When gallium aluminum nitride (Ga5AlN6) [P31m] (+0.75% (0001) biaxial strain) is calculated with GGA-PBEsol, the calculated smallest valence-to-conduction band gap at the same k-point is 1.975 eV.
When β-Li3Sb is calculated with B3LYP, the calculated smallest valence-to-conduction band gap at the same k-point is 3.479 eV. Measurements on Li3Sb (Fm-3m) find a smallest direct gap of 3.1 eV (film, optical).